With DFT-PBEsol, we obtain for CSi$_7$ [Amm2, No. 38] a V/N of 17 A^3/atom.

Calculations on gallium(II) sulfide [R-3m, No. 166] (-1.5% uniaxial strain along [0001]) with DFT (LDA) yield a V/N of 21 A^3/atom. Measurements on unstrained GaS (P63/mmc) find a volume of 21.57 Å³/atom (diffraction).

With DFT-r2SCAN, we obtain for SnGeMo$_2$O$_8$ [Imm2, No. 44] (remark: not the ground state) a V/N of 11 A^3/atom.

Calculations on BaSrWMoO$_8$ [I-4, No. 82] with DFT-r2SCAN yield a V/N of 16 A^3/atom.

With rev-vdW-DF2, we obtain for BaAg$_2$Si$_2$ [I4/mmm, No. 139] a V/N of 22 A^3/atom.

With HISS, we obtain for Cd$_5$SnS$_4$Se$_2$ [P-3m1, No. 164] a V/N of 22 A^3/atom.

Calculations on W$_5$TiAl$_2$ [P-4m2, No. 115] with PET-OMAD-S (machine-learned potential) yield a V/N of 15 A^3/atom.

With PET-OMAD-S (machine-learned potential), we obtain for Sr$_2$PdAg [P4/mmm, No. 123] a V/N of 26 A^3/atom.

Calculations on δ-tungsten carbide (+0.8% uniaxial strain along [0001]) with DFT-r2SCAN yield a V/N of 10 A^3/atom. In experiments on unstrained WC (P-6m2), the volume is 10.32 Å³/atom (diffraction).

With DFT-PBEsol, we obtain for LaAgZnIn [F-43m] a V/N of 22 A^3/atom.

With DFT-PBEsol, we obtain for La$_2$CoCuC [P4/mmm, No. 123] a V/N of 20 A^3/atom.

Calculations on Ti3NbCN3 [P4mm] with GFN1-xTB (tight binding) yield a V/N of 9 A^3/atom.

Calculations on α-zinc diphosphide (+2% biaxial strain in the (001) plane) with DFT-r2SCAN yield a V/N of 20 A^3/atom. In experiments on unstrained ZnP2 (P41212), the volume is 19.99 Å³/atom (diffraction).

Calculations on Cs2ThI6 [P-3m1] with PET-OMat-S (machine-learned potential) yield a V/N of 52 A^3/atom.

Calculations on NiZnGa [Amm2, No. 38] with DFT-PBEsol yield a V/N of 15 A^3/atom.

With DFT-r2SCAN, we obtain for strontium magnesium molybdate [P-1, No. 2] a V/N of 12 A^3/atom. When Sr2MgMoO6 (P-1) is measured, the volume is 12.27 Å³/atom (diffraction).

With r2SCAN+D3(BJ)-ATM, we obtain for KInO2 [P63/mmc] a V/N of 14 A^3/atom.

Calculations on BaCaAg$_2$Sn$_2$ [Imm2, No. 44] with mBEEF yield a V/N of 28 A^3/atom.

With DFT-HSE06, we obtain for WCr2 [Fd-3m] a V/N of 13 A^3/atom.

With DFT-PBEsol, we obtain for calcium pyrovanadate [P-1, No. 2] a V/N of 13 A^3/atom.

Calculations on B$_4$N$_2$AsP [Pm, No. 6] (at 3 GPa) with r2SCAN+rVV10 yield a V/N of 9 A^3/atom.

Calculations on Mg$_2$Zn$_2$SSe$_3$ [R3m, No. 160] with MACE-MPA-0 (machine-learned potential) yield a V/N of 25 A^3/atom.

With DFT-PBEsol, we obtain for Cd$_2$HgZnSTe$_3$ [Amm2, No. 38] a V/N of 30 A^3/atom.

With SG4, we obtain for Ta$_2$VCN$_2$ [Cm, No. 8] a V/N of 10 A^3/atom.

Calculations on In$_4$NP$_3$ [R3m, No. 160] (+1% biaxial strain in the (0001) plane) with DFT-PBEsol yield a V/N of 23 A^3/atom.

With BEEF-vdW, we obtain for LaYPdZn [Amm2, No. 38] a V/N of 25 A^3/atom.

With DFT-PBEsol, we obtain for Ti$_4$Cu$_3$Hg [I4/mmm, No. 139] a V/N of 15 A^3/atom.

Calculations on Pb$_3$Sn$_3$Se$_2$Te$_4$ [C2/m, No. 12] (+1.5% biaxial strain in the (010) plane) with DFT-PBEsol yield a V/N of 31 A^3/atom.

With DFT-PBEsol, we obtain for WNb$_5$ [C2/m, No. 12] a V/N of 17 A^3/atom.

With DFT-PBEsol, we obtain for MgHg3Te4 [P-43m] a V/N of 34 A^3/atom.

Calculations on Mg2SiO4 [P-3m1] (+3% biaxial strain in the (0001) plane) with DFT-r2SCAN yield a V/N of 11 A^3/atom. Experimentally, unstrained Mg2SiO4 (Pnma) has a volume of 10.37 Å³/atom (295 K, diffraction).

With rVV10, we obtain for Mo$_2$ReSSe$_5$ [Cm, No. 8] (-2.4% biaxial strain in the (001) plane) a V/N of 20 A^3/atom.